DFT results

## Sr$_6$SiO$_8$ (Fm$\bar{3}$m)
PBEsol results
lowest optical phonon at the zone centre (negative if imaginary): 64.16 cm⁻¹
mean electronic relative permittivity: 3.671
long-wavelength refractive index (mean over directions): 1.916
birefringence (extraordinary less ordinary index): 0.000

## zinc(II) selenide (ZnSe) (P3m1), (0001) biaxial strain, ε = +3%
r²SCANh results
calculated smallest direct gap: 2.182 eV
measured: ZnSe (F-43m): band gap 2.7 eV (p-type)

## LaCoBN (P4/nmm)
HSE06 results
remark: without LO-TO splitting
top optical phonon: 928 cm-1

## Rb$_2$Li$_2$CaZnSe$_4$ (C222), [010]–[001] shear strain: +1.12%
PET-OMat-S+D3(BJ) (machine-learned potential) results
energy relative to the unstrained cell: 0.090 meV/atom
shear stress: 0.093 GPa

## Au$_2$InGaTe$_4$ (I$\bar{4}$2m)
PBEsol results
bulk modulus: 52 GPa

## NaTbO$_2$ (I4$_1$/amd)
r²SCAN+SOC results
net moment: 1.49 μB/atom

## D022-Mn$_3$Ga, uniaxial [001] strain of +1%
PET-OMat-S (machine-learned potential) results
volume: 12.5 Å³/atom

## TaMo$_5$ (Cmmm)
HSE06 results
density of states within about 0.2 eV of the Fermi level: 0.399 states/eV per atom

## Cd$_4$HgSSeTe$_3$ (Cm)
Stillinger-Weber (force field) results
bulk modulus: 48 GPa

## Pb4Ge3Sn (P3m1)
LDA results
energy of formation: 0.28 eV/atom

## InGa$_4$P$_3$As$_2$ (R3m), at a pressure of 1.5 GPa
r2SCAN results
remark: without LO-TO splitting
top optical phonon: 389 cm-1

## YNi$_4$Ge (Cmmm)
HSE06 results
bulk modulus: 154 GPa

## La$_2$TiNbGe$_2$ (P$\bar{4}$m2), (001) biaxial strain, ε = +2%
HSE06 results
calculated band gap: 0.00 eV

## cubic calcium fluoride, [110]–[001] shear strain: +2.25%
LDA results
remark: without LO-TO splitting
top optical phonon: 340 cm-1
measured: unstrained CaF2 (fluorite, Fm-3m): highest zone-centre phonon 320 cm⁻¹ (Raman spectroscopy)

## 4H-elemental silver (P6$_3$/mmc), (0001) biaxial strain, ε = +2%
optB88-vdW results
density of states within about 0.2 eV of the Fermi level: 0.274 states/eV per atom
mean Fermi velocity: 13.88 10⁵ m/s
mean in-plane stress, positive in tension: 3.503 GPa

## ScInSb$_2$Se$_6$ (Pm)
rVV10 results
energy of formation: -0.65 eV/atom